Computed values

compound & space group & theory & remark & calculated band gap [eV] & expt. \\
\hline
hexagonal Al2CaO4 & - & HSE06 & - & 5.99 & - \\
Dy2CN3Cl & No. 65 & r2SCAN+rVV10 & 4f levels left out & 2.13 & - \\
MgGeO3 ilmenite & - & PBE0 & - & 6.74 & MgGeO3 (Pbca): optical gap = 5.68 eV (polycrystal, 295 K, diffuse reflectance) \\
KGe2N3 & No. 36 & HSE06 & - & 3.33 & - \\
β-MoAg2O4 & - & HSE06 & - & 3.60 & optical gap = 3.38 eV (the highest of five samples, the lowest being 3.30 eV, at an unstated temperature, by diffuse reflectance, on a powder) \\
ZnCdGe2As4 & No. 82 & r²SCAN & - & 0.32 & - \\
PbTb2Te & No. 141 & HSE06 & 4f levels left out & 0.00 & - \\
TiP2S6 & No. 43 & HSE06 & - & 2.33 & - \\
ZrO2 & Pca21 & HSEsol & - & 5.52 & ZrO2 (phase not stated): band gap = 5.6 eV \\
CaB4S7 & No. 31 & r²SCAN & - & 3.09 & - \\
Lu4Ba3O9 & No. 155 & HSE06 & - & 4.70 & Lu4Ba3O9 (R3): band gap = 5.64 eV (powder, diffuse reflectance) \\
SnCu2SrSe4 & No. 82 & HSE06 & - & 0.86 & - \\
C6H7NBrCl & No. 29 & r2SCAN+rVV10 & - & 4.20 & - \\
SnCu2Y2 & No. 127 & r²SCAN & - & 0.00 & - \\
Ba2Ca2P2O11Se & No. 14 & HSE06 & - & 6.26 & - \\
Ca3Sr5Si4 & No. 6 & HSE06 & - & 0.83 & - \\